Simulation summary

Within GW (G₀W₀@PBE), In2GaAlP4 [P-4m2] (+1% biaxial strain in the (001) plane) is found to have a calculated min. direct gap of 1.918 eV.
zinc-blende Si0.5Ge0.5 was studied in HSE06, where its calculated min. direct gap equals 2.574 eV.
Experimentally, PbTe (Fm-3m) has a smallest direct gap of 0.32 eV (rocksalt, 300 K). lead monotelluride [Fm-3m, cubic] was studied in GW (G₀W₀@PBE), where its calculated min. direct gap equals 1.004 eV.
Within PBEsol, Ce2CdSnO6 [R3, rhombohedral] is found to have a calculated min. direct gap of 0.717 eV.
Within LDA, Mg2In2O5 [P6_3/mmc, hexagonal] is found to have a calculated min. direct gap of 1.528 eV.
Within PBE+D3(BJ), ordered CdSe0.5Te0.5 [P3m1, trigonal] (pressurized to 8 GPa) is found to have a calculated min. direct gap of 0.406 eV.
Within revTPSS, Ru4GeSi3 [R3] is found to have a calculated min. direct gap of 0.320 eV.
Within PW91, Mg2CdZnO4 [P4/mmm] (-1.5% biaxial strain in the (100) plane) is found to have a calculated min. direct gap of 2.106 eV.
A sheet of VReS4 (+1.5% uniaxial strain along a shortest lattice vector) was studied in HSE06, where its calculated min. direct gap equals 1.793 eV.
Within optB88-vdW, LaAgTa2O7 [I-4m2, tetragonal] is found to have a calculated min. direct gap of 1.319 eV.
In the lab, SrZnO2 (Pnma) shows a band gap of 3.95 eV (nanostructure, optical absorption edge). Within HSE06@PBE, strontium zincate [P3m1, trigonal] (pressurized to 0.5 GPa) is found to have a calculated min. direct gap of 2.780 eV.
Experimentally, CrSe2 (1H (trigonal prismatic) monolayer, P63/mmc) has a band gap of 0.75 eV (monolayer, film, nanostructure, scanning tunneling spectroscopy). Within LDA, 2H-chromium diselenide is found to have a calculated min. direct gap of 0.728 eV.